crystal  space group  case  functional  remark  result  lab value
AsCdClHg  #160  -  PBE  -  formation enthalpy -0.28 eV per atom  -
Ti2CrN3  Immm  -0.8% biaxial strain in the (001) plane  PBEsol  -  unit-cell parameter a 2.934 Å; length of lattice vector b 4.144 Å; unit-cell parameter c 8.834 Å; calculated density 5.869 g/cc; average nearest-neighbor distance 2.054 Å; shortest Cr–neighbor distance in the first coordination shell 2.062 Å  -
CrCuGaMn  #99  at 12 GPa  PBE  -  atomic volume 12.4 Å3/atom  -
WSeTe  P-6m2  -  PBE+D3(BJ)  -  calculated Eg^dir 0.735 eV  -
chalcopyrite magnesium silicon nitride  -  +2.25% biaxial strain in the (001) plane, other dimensions held  PBE  -  average nearest-neighbor distance 1.875 Å; shortest N–neighbor distance in the first coordination shell 1.781 Å; maximum first-shell N–neighbour separation r_max 1.781 Å  -
Ru₃TaTi₂  #123  -  SevenNet-l3i5 (machine-learned potential)  -  atomic volume 15.2 Å3/atom  -
Co₂Cu₂Ni  #156  -  PBEsol  doubtful  net spin moment 0.75 μB per atom  -
PSbSnZn  #24  -  MACE-MPA-0+D3(BJ) (machine-learned potential)  -  B0 63 GPa  -
bcc gold  -  -  LAK  -  atomic volume 19.3 Å3/atom  Au (Fm-3m): volume = 16.88 Å³/atom (293 K, diffraction)
GeN₄Si₂  #6  +3% uniaxial strain along [100], other dimensions held  PBEsol  -  average nearest-neighbor distance 1.771 Å; shortest Ge–neighbor distance in the first coordination shell 1.809 Å; maximum first-shell Ge–neighbour separation r_max 1.861 Å  -
BrCrMgP  #25  +3% shear strain between [010] and [001]  PBEsol  -  average nearest-neighbor distance 2.433 Å; shortest Mg–neighbor distance in the first coordination shell 2.454 Å; maximum first-shell Mg–neighbour separation r_max 2.689 Å  -
C₈Si₅Zr₃  #156  -  SevenNet-l3i5 (machine-learned potential)  -  lowest zone-center optical phonon frequency (negative if imaginary) 15.82 1/cm  -
zinc-blende aluminum arsenide  #216  +1.5% uniaxial strain along [111], other dimensions held  MACE-MPA-0 (machine-learned potential)  without LO-TO splitting  highest phonon wavenumber at q = 0 (without LO–TO splitting) 325 1/cm  unstrained AlAs (zinc blende, F-43m): highest zone-centre phonon = 363 cm⁻¹ (Raman)
Co₃NiSi₈  #12  +2% uniaxial strain along [100], other dimensions held  LDA  -  electronic density of states near the Fermi level (within about 0.4 eV) 0.298 states/eV per atom  -
BaPbSn2O6  P4/mmm  -  WC  -  electron band mass 0.18 m0  -
GeIr₃LaSi  #194  -  PBEsol  -  calculated density 13.29 g/cc; average nearest-neighbor distance 2.604 Å; unit-cell parameter a 5.599 Å; unit-cell parameter c 7.515 Å  -